{"compound": "CuF2", "space_group": "#61", "system": "+1% axial strain in the [100] direction", "method": "r²SCAN+D3(BJ)", "V/N [Å³ per atom]": 10.8, "expt.": "unstrained CuF2 (P21/c): volume 11.57 Å³/atom (diffraction)"}